Calculated properties

Compound, Symmetry, System, Functional, Remark, Result, experiment
Cd3BeS4 (cadmium beryllium sulfide), "I-42m, no. 121", temperature: 300, Boltzmann equation in the hybrid HSE06, -, HSE06-BTE ⟨κ_l⟩ at room temperature 7.40 W/(m·K); lowest principal lattice thermal conductivity (LTC) at room temperature from an HSE06 phonon BTE calculation 6.99 W/(m·K); max-to-min anisotropy ratio of the phonon thermal conductivity at room temperature from HSE06 BTE calculations 1.09; average phonon linewidth as a percentage of frequency at room temperature from a BTE calculation at the HSE06 level 1.22 %; coherence (tunnelling) conductivity normalised to total κ_L at room temperature (HSE06 + BTE) 1.22 %, -
Ba8In8O19 (barium indium oxide), "Cm, no. 8", temperature: 300, Boltzmann equation in the hybrid HSE06, -, HSE06-BTE ⟨κ_l⟩ at room temperature 1.70 W/(m·K); lowest principal lattice thermal conductivity (LTC) at room temperature from an HSE06 phonon BTE calculation 1.52 W/(m·K); max-to-min anisotropy ratio of the phonon thermal conductivity at room temperature from HSE06 BTE calculations 1.24; average phonon linewidth as a percentage of frequency at room temperature from a BTE calculation at the HSE06 level 4.59 %; coherence (tunnelling) conductivity normalised to total κ_L at room temperature (HSE06 + BTE) 29.52 %, -
MgZrO3 (magnesium zirconium oxide), "R-3, no. 148", "temperature: 300, grain: 20", Boltzmann equation in the hybrid HSE06, -, "HSE06-BTE ⟨κ_l⟩ at room temperature 8.63 W/(m·K); lowest principal lattice thermal conductivity (LTC) at room temperature from an HSE06 phonon BTE calculation 8.56 W/(m·K); max-to-min anisotropy ratio of the phonon thermal conductivity at room temperature from HSE06 BTE calculations 1.03; average phonon linewidth as a percentage of frequency at room temperature from a BTE calculation at the HSE06 level 1.98 %; coherence (tunnelling) conductivity normalised to total κ_L at room temperature (HSE06 + BTE) 4.86 %; orientation-averaged phonon thermal conductivity at room temperature for a crystallite size of 20 nm, calculated with the HSE06 hybrid functional 3.23 W/(m·K)", -
Sr2SeS, R-3m, temperature: 300, Boltzmann equation in the hybrid HSE06, -, HSE06-BTE ⟨κ_l⟩ at room temperature 6.27 W/(m·K); lowest principal lattice thermal conductivity (LTC) at room temperature from an HSE06 phonon BTE calculation 6.21 W/(m·K); max-to-min anisotropy ratio of the phonon thermal conductivity at room temperature from HSE06 BTE calculations 1.03; average phonon linewidth as a percentage of frequency at room temperature from a BTE calculation at the HSE06 level 1.20 %; coherence (tunnelling) conductivity normalised to total κ_L at room temperature (HSE06 + BTE) 1.30 %, -
Zn2SiO5, "Imm2, no. 44", temperature: 300, Boltzmann equation in the hybrid HSE06, -, HSE06-BTE ⟨κ_l⟩ at room temperature 9.37 W/(m·K); lowest principal lattice thermal conductivity (LTC) at room temperature from an HSE06 phonon BTE calculation 8.42 W/(m·K); max-to-min anisotropy ratio of the phonon thermal conductivity at room temperature from HSE06 BTE calculations 1.19; average phonon linewidth as a percentage of frequency at room temperature from a BTE calculation at the HSE06 level 1.69 %; coherence (tunnelling) conductivity normalised to total κ_L at room temperature (HSE06 + BTE) 2.48 %, -
spinel ZnGa2O4, -, "temperature: 300, grain: 10", Boltzmann equation in the hybrid HSE06, -, "HSE06-BTE ⟨κ_l⟩ at room temperature 23.42 W/(m·K); lowest principal lattice thermal conductivity (LTC) at room temperature from an HSE06 phonon BTE calculation 23.42 W/(m·K); max-to-min anisotropy ratio of the phonon thermal conductivity at room temperature from HSE06 BTE calculations 1.00; average phonon linewidth as a percentage of frequency at room temperature from a BTE calculation at the HSE06 level 1.59 %; coherence (tunnelling) conductivity normalised to total κ_L at room temperature (HSE06 + BTE) 3.14 %; average lattice thermal conductivity at room temperature for a grain size of 10 nm (BTE, HSE06) 3.76 W/(m·K)", "thermal conductivity 22.9 W/(m K) (single crystal, 295 K, 2-omega method)"
kesterite Ag2ZnGeS4, "I-4, no. 82", temperature: 300, Boltzmann equation in the hybrid HSE06, -, HSE06-BTE ⟨κ_l⟩ at room temperature 1.10 W/(m·K); lowest principal lattice thermal conductivity (LTC) at room temperature from an HSE06 phonon BTE calculation 0.99 W/(m·K); max-to-min anisotropy ratio of the phonon thermal conductivity at room temperature from HSE06 BTE calculations 1.16; average phonon linewidth as a percentage of frequency at room temperature from a BTE calculation at the HSE06 level 3.98 %; coherence (tunnelling) conductivity normalised to total κ_L at room temperature (HSE06 + BTE) 10.39 %, -
ZnMnTe2 (zinc manganese telluride), "P-4m2, no. 115", temperature: 300, Boltzmann equation in the hybrid HSE06, without scattering by spins, HSE06-BTE ⟨κ_l⟩ at room temperature 11.16 W/(m·K); lowest principal lattice thermal conductivity (LTC) at room temperature from an HSE06 phonon BTE calculation 10.60 W/(m·K); max-to-min anisotropy ratio of the phonon thermal conductivity at room temperature from HSE06 BTE calculations 1.08, -
Cu3VTe2Se2, Cmm2, temperature: 300, Boltzmann equation in the hybrid HSE06, -, HSE06-BTE ⟨κ_l⟩ at room temperature 4.51 W/(m·K); lowest principal lattice thermal conductivity (LTC) at room temperature from an HSE06 phonon BTE calculation 4.34 W/(m·K); max-to-min anisotropy ratio of the phonon thermal conductivity at room temperature from HSE06 BTE calculations 1.07; average phonon linewidth as a percentage of frequency at room temperature from a BTE calculation at the HSE06 level 1.44 %; coherence (tunnelling) conductivity normalised to total κ_L at room temperature (HSE06 + BTE) 1.06 %, -
As2Te2Se, "R-3m, no. 166", temperature: 300, Boltzmann equation in the hybrid HSE06+D3, -, HSE06-BTE ⟨κ_l⟩ at room temperature 1.77 W/(m·K); lowest principal lattice thermal conductivity (LTC) at room temperature from an HSE06 phonon BTE calculation 0.80 W/(m·K); max-to-min anisotropy ratio of the phonon thermal conductivity at room temperature from HSE06 BTE calculations 2.83; average phonon linewidth as a percentage of frequency at room temperature from a BTE calculation at the HSE06 level 6.13 %; coherence (tunnelling) conductivity normalised to total κ_L at room temperature (HSE06 + BTE) 17.66 %, -
ordered Mg0.5Cd0.5Te0.5Se0.5, "R3m, no. 160", temperature: 300, Boltzmann equation in the hybrid HSE06, -, HSE06-BTE ⟨κ_l⟩ at room temperature 7.90 W/(m·K); lowest principal lattice thermal conductivity (LTC) at room temperature from an HSE06 phonon BTE calculation 6.83 W/(m·K); max-to-min anisotropy ratio of the phonon thermal conductivity at room temperature from HSE06 BTE calculations 1.24; average phonon linewidth as a percentage of frequency at room temperature from a BTE calculation at the HSE06 level 1.25 %; coherence (tunnelling) conductivity normalised to total κ_L at room temperature (HSE06 + BTE) 0.63 %, -
CaCd4Te5 (calcium cadmium telluride), "I-4m2, no. 119", temperature: 300, Boltzmann equation in the hybrid HSE06, -, HSE06-BTE ⟨κ_l⟩ at room temperature 2.59 W/(m·K); lowest principal lattice thermal conductivity (LTC) at room temperature from an HSE06 phonon BTE calculation 1.41 W/(m·K); max-to-min anisotropy ratio of the phonon thermal conductivity at room temperature from HSE06 BTE calculations 2.26; average phonon linewidth as a percentage of frequency at room temperature from a BTE calculation at the HSE06 level 2.19 %; coherence (tunnelling) conductivity normalised to total κ_L at room temperature (HSE06 + BTE) 4.05 %, -
ordered CuGaTe1.5Se0.5, "C2, no. 5", temperature: 300, Boltzmann equation in the hybrid HSE06, -, HSE06-BTE ⟨κ_l⟩ at room temperature 7.50 W/(m·K); lowest principal lattice thermal conductivity (LTC) at room temperature from an HSE06 phonon BTE calculation 7.11 W/(m·K); max-to-min anisotropy ratio of the phonon thermal conductivity at room temperature from HSE06 BTE calculations 1.13; average phonon linewidth as a percentage of frequency at room temperature from a BTE calculation at the HSE06 level 1.54 %; coherence (tunnelling) conductivity normalised to total κ_L at room temperature (HSE06 + BTE) 1.13 %, -
Bi2FeGaO6 (bismuth iron gallium oxide), "P1, no. 1", temperature: 300, Boltzmann equation in the hybrid HSE06, without scattering by spins, HSE06-BTE ⟨κ_l⟩ at room temperature 2.51 W/(m·K); lowest principal lattice thermal conductivity (LTC) at room temperature from an HSE06 phonon BTE calculation 1.53 W/(m·K); max-to-min anisotropy ratio of the phonon thermal conductivity at room temperature from HSE06 BTE calculations 2.27, -
ZnAl2GeN4, "I-42m, no. 121", temperature: 300, Boltzmann equation in the hybrid HSE06, -, HSE06-BTE ⟨κ_l⟩ at room temperature 80.77 W/(m·K); lowest principal lattice thermal conductivity (LTC) at room temperature from an HSE06 phonon BTE calculation 75.38 W/(m·K); max-to-min anisotropy ratio of the phonon thermal conductivity at room temperature from HSE06 BTE calculations 1.11; average phonon linewidth as a percentage of frequency at room temperature from a BTE calculation at the HSE06 level 0.43 %; coherence (tunnelling) conductivity normalised to total κ_L at room temperature (HSE06 + BTE) 0.20 %, -
FeO (iron oxide), "C2/c, no. 15", "temperature: 300, grain: 1", Boltzmann equation in the hybrid HSE06, without scattering by spins, "HSE06-BTE ⟨κ_l⟩ at room temperature 8.15 W/(m·K); lowest principal lattice thermal conductivity (LTC) at room temperature from an HSE06 phonon BTE calculation 6.10 W/(m·K); max-to-min anisotropy ratio of the phonon thermal conductivity at room temperature from HSE06 BTE calculations 1.54; average lattice thermal conductivity at room temperature for a grain size of 1 nm (BTE, HSE06) 1.53 W/(m·K)", "FeO (Fm-3m): thermal conductivity 2.3 W/(m K) (polycrystal, 298 K, laser flash)"
Ba3In2O6, I4/mmm, temperature: 300, Boltzmann equation in the hybrid HSE06, -, HSE06-BTE ⟨κ_l⟩ at room temperature 1.82 W/(m·K); lowest principal lattice thermal conductivity (LTC) at room temperature from an HSE06 phonon BTE calculation 1.48 W/(m·K); max-to-min anisotropy ratio of the phonon thermal conductivity at room temperature from HSE06 BTE calculations 1.35; average phonon linewidth as a percentage of frequency at room temperature from a BTE calculation at the HSE06 level 7.01 %; coherence (tunnelling) conductivity normalised to total κ_L at room temperature (HSE06 + BTE) 21.98 %, -
CaSe3O8, "C2/c, no. 15", temperature: 300, Boltzmann equation in the hybrid HSE06+D3, relaxed again to a volume 9% smaller than its try's, HSE06-BTE ⟨κ_l⟩ at room temperature 3.63 W/(m·K); lowest principal lattice thermal conductivity (LTC) at room temperature from an HSE06 phonon BTE calculation 2.51 W/(m·K); max-to-min anisotropy ratio of the phonon thermal conductivity at room temperature from HSE06 BTE calculations 2.23; average phonon linewidth as a percentage of frequency at room temperature from a BTE calculation at the HSE06 level 2.05 %; coherence (tunnelling) conductivity normalised to total κ_L at room temperature (HSE06 + BTE) 10.92 %, -
Cu2CdGeSeS3, "Cm, no. 8", temperature: 300, Boltzmann equation in the hybrid HSE06, -, HSE06-BTE ⟨κ_l⟩ at room temperature 4.41 W/(m·K); lowest principal lattice thermal conductivity (LTC) at room temperature from an HSE06 phonon BTE calculation 3.70 W/(m·K); max-to-min anisotropy ratio of the phonon thermal conductivity at room temperature from HSE06 BTE calculations 1.33; average phonon linewidth as a percentage of frequency at room temperature from a BTE calculation at the HSE06 level 3.23 %; coherence (tunnelling) conductivity normalised to total κ_L at room temperature (HSE06 + BTE) 2.63 %, -
Sr2ZnWO6, P21/c, temperature: 300, Boltzmann equation in the hybrid HSE06, -, HSE06-BTE ⟨κ_l⟩ at room temperature 2.68 W/(m·K); lowest principal lattice thermal conductivity (LTC) at room temperature from an HSE06 phonon BTE calculation 2.46 W/(m·K); max-to-min anisotropy ratio of the phonon thermal conductivity at room temperature from HSE06 BTE calculations 1.17; average phonon linewidth as a percentage of frequency at room temperature from a BTE calculation at the HSE06 level 3.61 %; coherence (tunnelling) conductivity normalised to total κ_L at room temperature (HSE06 + BTE) 19.17 %, -
LuInO3, Ibca, temperature: 300, Boltzmann equation in the hybrid HSE06, -, HSE06-BTE ⟨κ_l⟩ at room temperature 9.49 W/(m·K); lowest principal lattice thermal conductivity (LTC) at room temperature from an HSE06 phonon BTE calculation 8.83 W/(m·K); max-to-min anisotropy ratio of the phonon thermal conductivity at room temperature from HSE06 BTE calculations 1.14; average phonon linewidth as a percentage of frequency at room temperature from a BTE calculation at the HSE06 level 1.95 %; coherence (tunnelling) conductivity normalised to total κ_L at room temperature (HSE06 + BTE) 7.08 %, -
BaNb2O6 (barium niobium oxide), "Pbam, no. 55", temperature: 300, Boltzmann equation in the hybrid HSE06, -, HSE06-BTE ⟨κ_l⟩ at room temperature 3.26 W/(m·K); lowest principal lattice thermal conductivity (LTC) at room temperature from an HSE06 phonon BTE calculation 1.56 W/(m·K); max-to-min anisotropy ratio of the phonon thermal conductivity at room temperature from HSE06 BTE calculations 4.04; average phonon linewidth as a percentage of frequency at room temperature from a BTE calculation at the HSE06 level 4.58 %; coherence (tunnelling) conductivity normalised to total κ_L at room temperature (HSE06 + BTE) 20.50 %, -
Cu3AsSe2S2, Pmn21, temperature: 300, Boltzmann equation in the hybrid HSE06, -, HSE06-BTE ⟨κ_l⟩ at room temperature 2.31 W/(m·K); lowest principal lattice thermal conductivity (LTC) at room temperature from an HSE06 phonon BTE calculation 2.02 W/(m·K); max-to-min anisotropy ratio of the phonon thermal conductivity at room temperature from HSE06 BTE calculations 1.27; average phonon linewidth as a percentage of frequency at room temperature from a BTE calculation at the HSE06 level 4.14 %; coherence (tunnelling) conductivity normalised to total κ_L at room temperature (HSE06 + BTE) 5.89 %, -
t-HfO2, -, temperature: 300, Boltzmann equation in the hybrid HSE06, -, HSE06-BTE ⟨κ_l⟩ at room temperature 4.13 W/(m·K); lowest principal lattice thermal conductivity (LTC) at room temperature from an HSE06 phonon BTE calculation 3.76 W/(m·K); max-to-min anisotropy ratio of the phonon thermal conductivity at room temperature from HSE06 BTE calculations 1.15; average phonon linewidth as a percentage of frequency at room temperature from a BTE calculation at the HSE06 level 7.01 %; coherence (tunnelling) conductivity normalised to total κ_L at room temperature (HSE06 + BTE) 10.91 %, "HfO2 (monoclinic, P21/c): thermal conductivity 1.14 W/(m K)"